PBEsol predicts that InGaNSb (R3m) has a lowest zone-centre optic mode frequency (negative when imaginary) of 57.01 cm-1. HSE06@PBE gives Ga3AlP3As (Cm) a theoretical minimum direct energy gap of 2.359 eV. PBEsol predicts that Ga6Zn3Nb4Si3 (Pmm2, #25) has a formation energy of -0.32 eV atom⁻¹. HSE06 predicts that AlScGaInO6 (Cm, #8) (at 7.5 GPa) has a theoretical bandgap of 4.58 eV. r2SCAN+rVV10 gives FeBiO2S (P4mm, #99) (remark: not the ground state) a net magnetization of 1.00 μB/atom. PBEsol predicts that Zr2Au2K2PN3 (Fmm2, #42) has a harmonic average of the effective mass of holes over crystal directions of 0.254 mₑ. PBEsol gives a sheet of BiAsS3 a formation energy of -0.20 eV atom⁻¹. rev-vdW-DF2 gives 2H-plumbous iodide (under biaxial strain of +3% in the (0001) plane) an out-of-plane strain ε⊥ for the (0001) orientation of -3.007 %. PBE+D3(BJ) gives 1T-stannic sulfide an incompressibility of 36 GPa. Measurements on SnS2 (P-3m1) find a bulk modulus of 27.9 GPa. PBEsol gives LuNi2B2C (lutetium nickel borocarbide) (I4/mmm, #139) an atomic volume of 10.3 Å³/atom. Stillinger-Weber (force field) predicts that Zn6SSe5 (P3m1, #156) has a lowest zone-centre optic mode frequency (negative when imaginary) of 39.12 cm-1. SevenNet-l3i5+D3(BJ) (machine-learned potential) predicts that CdBr2 (cadmium dibromide) (P-3m1, #164) has an atomic volume of 29.1 Å³/atom. SCAN gives CoPt2Si6 (I4/mmm) a density of electronic states g(E) within roughly 0.2 eV on either side of the Fermi level of 0.160 states/eV per atom. LDA gives CrWTaC (P-3m1, #164) (uniaxial strain ε = +2.4% along [0001]) an avg. transverse strain εT of -0.556 %. SevenNet-l3i5 (machine-learned potential) gives cubic lead(II) titanate (Pm-3m starting model) a relative energy E_rel (reference: I4/m structure) of 35.72 meV per atom. r²SCAN gives MnP-type FeP (Pnma) (+4.5% biaxial strain in the (001) plane) a net magnetization of 0.00 μB/atom. PET-OMAD-S (machine-learned potential) gives BaCa3S (Pm-3m, #221) (remark: without LO-TO splitting) a top zone-centre optical mode of 216 cm-1. r²SCAN predicts that Pt2Co3Mn3 (P4mm, #99) (under biaxial strain of +2% in the (001) plane) (remark: not the ground state; doubtful) has a strain energy Es of 3.478 meV per atom. HSE06 predicts that In5Sb3As2 (I-4m2, #119) (under biaxial strain of -2.25% in the (001) plane) has a theoretical bandgap of 0.00 eV. Measurements on unstrained InAs0.4Sb0.6 (alloy, F-43m) find an optical gap of 0.1 eV (298 K, approximate composition of gap minimum; may be raised by Moss-Burstein shift, optical absorption). rev-vdW-DF2 gives alpha-antimony sesquioxide a harmonic average of the effective mass of holes over crystal directions of 2.237 mₑ. PBE gives PbHfO2S (P4/mmm) (at 6 GPa) an atomic volume of 16.9 Å³/atom. PBE+D3(BJ) predicts that ReMoS2Te2 (Pm, #6) (at 2 GPa) has an atomic volume of 20.0 Å³/atom. PBEsol gives InNbO4 (P2/c) (remark: without LO-TO splitting) a top zone-centre optical mode of 791 cm-1. Experiment gives it a highest zone-centre phonon of 817 cm⁻¹ (powder, Raman spectroscopy). PBE gives BiInCu6 (Pmm2, #25) (under biaxial strain of +1.5% in the (001) plane) a density of electronic states g(E) within roughly 0.2 eV on either side of the Fermi level of 0.300 states/eV per atom, a strain energy Es of 2.172 meV per atom and a half-trace of the in-plane stress tensor (compression negative) of 1.563 GPa. PBEsol predicts that Ba2BiTaO6 (R-3) (+1.6% biaxial strain in the (0001) plane, other dimensions held) (remark: without LO-TO splitting) has a top zone-centre optical mode of 731 cm-1. PBEsol predicts that Sn2Cu5Ag (Pm, #6) (under biaxial strain of +1% in the (100) plane) has a density of electronic states g(E) within roughly 0.4 eV on either side of the Fermi level of 0.259 states/eV per atom, a strain energy Es of 1.050 meV per atom and a half-trace of the in-plane stress tensor (compression negative) of 1.374 GPa. PBEsol predicts that Ti2W3Hf3C4 (P3m1, #156) has an atomic volume of 13.7 Å³/atom. PET-OMat-S (machine-learned potential) predicts that Al4NbTi (F222, #22) has a formation energy of -0.19 eV atom⁻¹. LDA gives MgCs2AsI (Ima2, #46) a conduction-band effective mass of 0.21 mₑ. PBE gives Sr2RhO4 (distrontium rhodate) (I4/mmm, #139) a density of electronic states g(E) within roughly 0.2 eV on either side of the Fermi level of 0.438 states/eV per atom, a spin polarization near the Fermi level of -48.60 % and a largest local spin magnetic moment μ_spin of 0.685 Bohr magnetons. r2SCAN+D3(BJ) predicts that GaB3N2P2 (Cm, #8) has a formation energy of -0.30 eV atom⁻¹. WC predicts that alpha-niobium hemicarbide (Pnma, #62) (uniaxial strain ε = -1.6% along [010]) has a density of electronic states g(E) within roughly 0.4 eV on either side of the Fermi level of 0.416 states/eV per atom.